First-principles data

When indium gallium aluminum nitride (InGa2Al3N6) (space group Cm, no. 8) ((010)-plane biaxial strain: -1.2%) is calculated with PBE, the volume is 11.6 A^3/atom.

As measured, CrSe (P63/mmc) has a volume of 17.69 Å³/atom (diffraction). We ran PBE on zincblende chromium(II) selenide and found that its volume is 24.5 A^3/atom.

We ran PBE+D3(BJ) on PdSO (space group R3m, no. 160) and found that its volume is 16.0 A^3/atom.

When lithium iridate (space group C2/m, no. 12) (+2% uniaxial deformation along [001]) is calculated with SevenNet-0 (machine-learned potential), the volume is 13.4 A^3/atom.

When ZnPbSSe (space group Pmm2, no. 25) is calculated with PBE, the volume is 26.7 A^3/atom.

When the Sc-Ru-Zn compound ScRuZn2 (space group Fm-3m, no. 225) is calculated with MACE-MPA-0 (machine-learned potential), the volume is 15.4 A^3/atom.

When Hg2SbBr (space group P3m1) is calculated with PBE, the volume is 32.7 A^3/atom.

In the lab, SiC (R3m) shows a volume of 10.33 Å³/atom (diffraction). When SiC (space group P63/mmc) is calculated with LDA, the volume is 14.0 A^3/atom.